Experimentally, unstrained NbS2 (3-layer polytype, R3m) has a highest zone-centre phonon of 450 cm⁻¹ (Raman spectroscopy). rVV10 gives 2H-NbS2 in P63/mmc (+3% uniaxial strain along [11-20], other dimensions held) (remark: without LO-TO splitting) a highest phonon wavenumber at q = 0 (without LO–TO splitting) of 369 cm⁻¹.

DFT-HSE06 predicts that tetragonal HfAg2Au in I4/mmm (on the lattice of TiAg2Au) (remark: doubtful: it relaxed to a cell whose proportions differ from the given one's by over 8%; without LO-TO splitting) has a highest phonon wavenumber at q = 0 (without LO–TO splitting) of 168 cm⁻¹.